LiI (Fm-3m), on the r2SCAN+rVV10 structure by r2SCAN+rVV10 with independent particles and HSE06's gap -> high-frequency dielectric constant 4.11 [observed: electronic permittivity 3.8]
cubic perovskite barium lithium fluoride by HSE -> high-frequency dielectric constant 2.43
rock-salt NaCl (Fm-3m) by r²SCAN -> high-frequency dielectric constant 2.41 [observed: electronic permittivity 2.25 (NaCl structure, square of refractive index)]
CoBr2 (P-3m1), on the r2SCAN structure by HSE (remark: on the structure from r²SCAN) -> high-frequency dielectric constant 3.84
huebnerite manganese tungsten oxide by RPBE -> high-frequency dielectric constant 6.44 [observed: electronic permittivity 5.59 (monoclinic wolframite-type, single crystal, along a, 10 K, polarized infrared reflectivity)]
B1 strontium monosulfide by HSE06+D3 -> high-frequency dielectric constant 4.28 [observed: electronic permittivity 4.36 (rock-salt)]
cristobalite-type BPO4 (I-4) by RPBE -> high-frequency dielectric constant 2.57 [observed: electronic permittivity 2.7 (tetragonal I-4, single crystal, in the basal plane, 300 K, FTIR reflectivity)]
alpha-germanium(II) selenide (Pnma) by PBE+D3 (remark: D3 may have made this false) -> high-frequency dielectric constant 16.5
fergusonite lanthanum orthoniobate, r2SCAN-D4 optimized structure by r²SCAN -> high-frequency dielectric constant 4.44
scheelite-type PbWO4 (I41/a) by GGA-PBE -> high-frequency dielectric constant 4.73 [observed: electronic permittivity 4.3 (single crystal, in the basal plane, 293 K, infrared reflectivity oscillator fit)]
rock-salt strontium monoxide (Fm-3m) by revPBE -> high-frequency dielectric constant 3.75 [observed: electronic permittivity 3.31 (square of refractive index, labelled sodium D line)]
zinc-blende AlP (F-43m), on the r2SCAN structure by GGA-PBEsol (remark: on the structure from r²SCAN) -> high-frequency dielectric constant 8.31 [observed: electronic permittivity 7.5 (zinc-blende)]
praseodymium scandium oxide (Pnma) by PBE+D3 -> high-frequency dielectric constant 4.93
zinc-blende CuCl (F-43m) by HSE06+D3 -> high-frequency dielectric constant 3.78 [observed: electronic permittivity 3.6 (γ)]
alpha-lithium zinc orthophosphate, structure relaxed with r2SCAN+rVV10 by r²SCAN -> high-frequency dielectric constant 2.59
m-gallium monotelluride by GGA-PBEsol -> high-frequency dielectric constant 10.6 [observed: electronic permittivity 6.2]
rock-salt baria by r²SCAN -> high-frequency dielectric constant 3.88 [observed: electronic permittivity 3.8 (rock-salt)]
beta-gallium sesquioxide (C2/m) by PBE0 -> high-frequency dielectric constant 3.58 [observed: electronic permittivity 3.7 (from n squared)]
calcite (calcium carbonate) by r2SCAN+D3 -> high-frequency dielectric constant 2.64 [observed: electronic permittivity 2.182 (calcite, along c, extrapolated from visible refractive index, refractive index dispersion)]
B1 rubidium chloride by r2SCAN+D3 -> high-frequency dielectric constant 2.27 [observed: electronic permittivity 2.19 (rock-salt, square of optical refractive index)]
monoclinic double perovskite Sr2YbNbO6 by HSE06+D3 -> high-frequency dielectric constant 4.07
rhombohedral B4C (R-3m) by PBE+D3 -> high-frequency dielectric constant 8.28
phenakite-type lithium orthomolybdate, r2SCAN-D4 optimized structure by r²SCAN -> high-frequency dielectric constant 2.80
calcium tantalum gallium silicate (P321) by DFT-LDA -> high-frequency dielectric constant 3.56